ZrWS₂Te₂ [P3m1, no. 156] (under an applied pressure of 6 GPa) was studied in r2SCAN+rVV10, where its lattice parameter a equals 3.444 Å, its cell parameter along the c axis equals 12.52 Å, its D_calc equals 7.672 g/cm3, its mean NN distance equals 2.571 Å, its distance from sulfur to the closest atom in its first coordination shell equals 2.439 Å and its d_max from S to its first coordination shell equals 2.479 Å.
Within r²SCAN, Fe₂Co₂Al [R3̄m, no. 166] is found to have a lattice parameter a of 4.009 Å, a cell parameter along the c axis of 12.53 Å, a D_calc of 7.330 g/cm3 and a mean NN distance of 2.430 Å.
lanthanum tantalate (LaTaO₄) [C2/c, no. 15] was studied in r²SCAN, where its lattice parameter a equals 7.249 Å, its b equals 11.48 Å, its cell parameter along the c axis equals 5.153 Å, its D_calc equals 7.687 g/cm3, its mean NN distance equals 1.983 Å and its conventional unit-cell parameter β equals 129.3 °.
SrCa2O3 [P-3m1] (at 2 GPa) was studied in r²SCAN, where its lattice parameter a equals 3.463 Å, its cell parameter along the c axis equals 8.507 Å, its D_calc equals 4.056 g/cm3, its mean NN distance equals 2.435 Å, its distance from oxygen to the closest atom in its first coordination shell equals 2.418 Å and its d_max from O to its first coordination shell equals 2.519 Å.
rhombohedral Se [R-3] (at 4 GPa) was studied in HSE06+D3, where its lattice parameter a equals 10.87 Å, its cell parameter along the c axis equals 4.101 Å, its D_calc equals 5.628 g/cm3, its mean NN distance equals 2.349 Å, its distance from selenium to the closest atom in its first coordination shell equals 2.349 Å and its d_max from Se to its first coordination shell equals 2.349 Å. In the lab, Se (rhombohedral Se6, R-3) at ambient pressure shows a density of 4.71 g/cm³. In the lab, Se (rhombohedral, R-3) at ambient pressure shows a = 11.36, c = 4.43 Å.
MgLa₂N₂ [Fmmm, no. 69] was studied in r²SCAN, where its lattice parameter a equals 5.321 Å, its b equals 5.325 Å, its cell parameter along the c axis equals 13.77 Å, its D_calc equals 5.620 g/cm3, its mean NN distance equals 2.322 Å and its average distance d_avg from Mg to the 2 nearest atoms equals 2.225 Å.
Within r²SCAN, Ge₅Si₂C [P3m1, no. 156] is found to have a lattice parameter a of 3.790 Å, a cell parameter along the c axis of 12.43 Å, a D_calc of 4.634 g/cm3 and a mean NN distance of 2.231 Å.
copper aluminum ditelluride (CuAlTe₂) [R3m, no. 160] (ε_[11̄00] = +3%, uniaxial) was studied in r²SCAN, where its lattice parameter a equals 4.367 Å, its cell parameter along the c axis equals 20.70 Å, its D_calc equals 5.150 g/cm3, its mean NN distance equals 2.577 Å, its distance from copper to the closest atom in its first coordination shell equals 2.554 Å and its d_max from Cu to its first coordination shell equals 2.680 Å. When unstrained CuAlTe2 (chalcopyrite, I-42d) is measured, the density is 5.5 g/cm³.
enargite-type copper thiophosphate (under biaxial strain of -0.5% in the (010) plane) was studied in r²SCAN, where its lattice parameter a equals 7.185 Å, its b equals 6.318 Å, its cell parameter along the c axis equals 6.008 Å, its D_calc equals 4.260 g/cm3, its mean NN distance equals 2.152 Å and its distance from sulfur to the closest atom in its first coordination shell equals 2.078 Å. As measured, Cu3PS4 (Pmn21) has a = 7.289, b = 6.334, c = 6.083 Å (single crystal, 296 K, single-crystal XRD, on the paper's own axes).
B₄PAsSb₂ [R3m, no. 160] was studied in HSE, where its lattice parameter a equals 3.499 Å, its cell parameter along the c axis equals 34.38 Å, its D_calc equals 5.367 g/cm3, its mean NN distance equals 2.072 Å, its distance from antimony to the closest atom in its first coordination shell equals 2.182 Å and its d_max from Sb to its first coordination shell equals 2.279 Å.
Within r2SCAN+D3(BJ), Sn₂TiS₂Se₄ [P3̄m1, no. 164] is found to have a lattice parameter a of 3.701 Å, a cell parameter along the c axis of 18.16 Å, a D_calc of 5.127 g/cm3, a mean NN distance of 2.615 Å, a distance from selenium to the closest atom in its first coordination shell of 2.677 Å and a d_max from Se to its first coordination shell of 2.678 Å.
Within r²SCAN, AcAgOSe [P4/nmm, no. 129] (under biaxial strain of +0.5% in the (110) plane) is found to have a lattice parameter a of 4.245 Å, a cell parameter along the c axis of 9.555 Å, a D_calc of 8.291 g/cm3, a mean NN distance of 2.628 Å, a distance from silver to the closest atom in its first coordination shell of 2.778 Å and a d_max from Ag to its first coordination shell of 3.015 Å.
Within HSE, MgCd₄S₅ [R3m, no. 160] (under biaxial strain of -2.4% in the (112̄0) plane) is found to have a lattice parameter a of 4.083 Å, a cell parameter along the c axis of 49.36 Å, a D_calc of 4.332 g/cm3, a mean NN distance of 2.493 Å, a distance from cadmium to the closest atom in its first coordination shell of 2.517 Å and a d_max from Cd to its first coordination shell of 2.529 Å.
Within GGA-PBEsol, Nb₂WPt [Immm, no. 71] is found to have a lattice parameter a of 4.534 Å, a b of 4.537 Å, a cell parameter along the c axis of 6.408 Å, a D_calc of 14.23 g/cm3, a mean NN distance of 2.776 Å and an average distance d_avg from W to the 8 nearest atoms of 2.776 Å.
Within r²SCAN, TiGeSi₂O₈ [Immm, no. 71] is found to have a lattice parameter a of 5.583 Å, a b of 6.119 Å, a cell parameter along the c axis of 6.195 Å, a D_calc of 4.781 g/cm3, a mean NN distance of 1.811 Å and a distance from germanium to the closest atom in its first coordination shell of 1.862 Å.
Within r²SCAN, Ta₂AlCo₅ [C222, no. 21] (ε_[100] = +2.4%, uniaxial) is found to have a lattice parameter a of 5.276 Å, a b of 7.419 Å, a cell parameter along the c axis of 5.223 Å, a D_calc of 11.11 g/cm3, a mean NN distance of 2.525 Å and a distance from aluminum to the closest atom in its first coordination shell of 2.537 Å.
Pd₂CuSn₄ [R3̄m, no. 166] (under biaxial strain of -0.8% in the (101̄0) plane) was studied in r²SCAN, where its lattice parameter a equals 4.327 Å, its cell parameter along the c axis equals 27.00 Å, its D_calc equals 8.627 g/cm3, its mean NN distance equals 2.663 Å, its distance from copper to the closest atom in its first coordination shell equals 2.576 Å and its d_max from Cu to its first coordination shell equals 2.784 Å.
Within r²SCAN, Cu₂SiS₂Te [Imm2, no. 44] is found to have a lattice parameter a of 3.885 Å, a b of 11.23 Å, a cell parameter along the c axis of 5.530 Å, a D_calc of 4.772 g/cm3, a mean NN distance of 2.257 Å and a distance from sulfur to the closest atom in its first coordination shell of 2.128 Å.
Within r²SCAN, La₂Pt₄ZnAg₃ [C222, no. 21] (under biaxial strain of +1% in the (100) plane) is found to have a lattice parameter a of 5.595 Å, a b of 12.97 Å, a cell parameter along the c axis of 5.696 Å, a D_calc of 11.63 g/cm3, a mean NN distance of 2.766 Å and a distance from zinc to the closest atom in its first coordination shell of 2.662 Å.
TiVW [P4/nmm, no. 129] was studied in GGA-PBEsol, where its lattice parameter a equals 3.087 Å, its cell parameter along the c axis equals 9.402 Å, its D_calc equals 10.48 g/cm3 and its mean NN distance equals 2.640 Å.
Within r²SCAN, RbCa₂Cl₅ [Immm, no. 71] (under an applied pressure of 6 GPa) is found to have a lattice parameter a of 3.955 Å, a b of 6.781 Å, a cell parameter along the c axis of 13.94 Å, a D_calc of 3.046 g/cm3, a mean NN distance of 2.749 Å and a distance from rubidium to the closest atom in its first coordination shell of 3.302 Å.
Al4N2PSb [Pm] was studied in GGA-PBEsol, where its lattice parameter a equals 5.809 Å, its b equals 3.522 Å, its cell parameter along the c axis equals 6.301 Å, its D_calc equals 3.720 g/cm3, its mean NN distance equals 2.064 Å and its conventional unit-cell parameter β equals 91.25 °.
CdZn₄Se₄Te [Imm2, no. 44] (under an applied pressure of 0.5 GPa) was studied in HSE, where its lattice parameter a equals 4.127 Å, its b equals 4.146 Å, its cell parameter along the c axis equals 29.39 Å, its D_calc equals 5.400 g/cm3, its mean NN distance equals 2.510 Å and its distance from selenium to the closest atom in its first coordination shell equals 2.477 Å.
Within r2SCAN+rVV10, TiHfSSe3 [P3m1] (at 0.5 GPa) is found to have a lattice parameter a of 3.615 Å, a cell parameter along the c axis of 12.01 Å, a D_calc of 6.052 g/cm3, a mean NN distance of 2.566 Å, a distance from selenium to the closest atom in its first coordination shell of 2.564 Å and a d_max from Se to its first coordination shell of 2.651 Å.
AuGaO₂ [R3̄m, no. 166] (under an applied pressure of 15 GPa) was studied in HSE, where its lattice parameter a equals 2.923 Å, its cell parameter along the c axis equals 18.14 Å, its D_calc equals 11.09 g/cm3, its mean NN distance equals 1.975 Å, its distance from oxygen to the closest atom in its first coordination shell equals 1.954 Å and its d_max from O to its first coordination shell equals 2.038 Å.
Within r²SCAN, InAlAsSb [P4̄m2, no. 115] is found to have a lattice parameter a of 4.327 Å, a cell parameter along the c axis of 12.29 Å, a D_calc of 4.887 g/cm3 and a mean NN distance of 2.608 Å.
AuIn₂ [Fm3̄m, no. 225] (ε_[111] = +1.6%, uniaxial) was studied in r²SCAN, where its lattice parameter a equals 6.582 Å, its D_calc equals 9.939 g/cm3, its mean NN distance equals 2.845 Å, its distance from gold to the closest atom in its first coordination shell equals 2.845 Å, its d_max from Au to its first coordination shell equals 2.867 Å and its average strain perpendicular to the loading direction equals -0.650 %. In the lab, unstrained AuIn2 (CaF2 type, Fm-3m) shows a = 6.51 Å. In the lab, unstrained AuIn2 (Fm-3m) shows a density of 10.3 g/cm³.
Within r²SCAN, LuMoO4Cl [P-1] is found to have a lattice parameter a of 5.883 Å, a b of 6.464 Å, a cell parameter along the c axis of 6.849 Å, a D_calc of 5.254 g/cm3, a mean NN distance of 1.960 Å and a distance from chlorine to the closest atom in its first coordination shell of 2.677 Å. Experiment gives LuMoO4Cl (P-1) a = 5.914, c = 6.814 Å (on the paper's own axes).
Within r²SCAN, V₃Cu₂ [I4/mmm, no. 139] (under an applied pressure of 6 GPa) is found to have a lattice parameter a of 2.981 Å, a cell parameter along the c axis of 13.70 Å, a D_calc of 7.636 g/cm3, a mean NN distance of 2.492 Å, a distance from vanadium to the closest atom in its first coordination shell of 2.518 Å and a d_max from V to its first coordination shell of 2.981 Å.
ZnSiN2 [R-3m] (+1.6% uniaxial strain along [0001]) was studied in GGA-PBEsol, where its lattice parameter a equals 2.815 Å, its cell parameter along the c axis equals 15.14 Å, its D_calc equals 5.827 g/cm3, its mean NN distance equals 1.992 Å, its distance from silicon to the closest atom in its first coordination shell equals 1.917 Å and its d_max from Si to its first coordination shell equals 1.917 Å.
Within r2SCAN+D3(BJ), mercuric oxide (HgO) [P3₂21, no. 154] (under biaxial strain of +3% in the (112̄0) plane) is found to have a lattice parameter a of 3.646 Å, a cell parameter along the c axis of 9.024 Å, a D_calc of 10.69 g/cm3 and a strain perpendicular to the (112̄0) plane of -2.572 %. Experimentally, unstrained HgO (trigonal, P3121) has a = 3.577, c = 8.681 Å and a density of 11.14 g/cm³.
manganese(II) oxide (MnO) [Cmc2₁, no. 36] (under biaxial strain of -1% in the (001) plane) was studied in HSE, where its lattice parameter a equals 3.373 Å, its b equals 5.669 Å, its cell parameter along the c axis equals 5.469 Å, its D_calc equals 4.506 g/cm3, its mean NN distance equals 2.039 Å and its distance from manganese to the closest atom in its first coordination shell equals 2.039 Å. In the lab, unstrained MnO (manganosite, Fm-3m) shows a density of 5.4 g/cm³.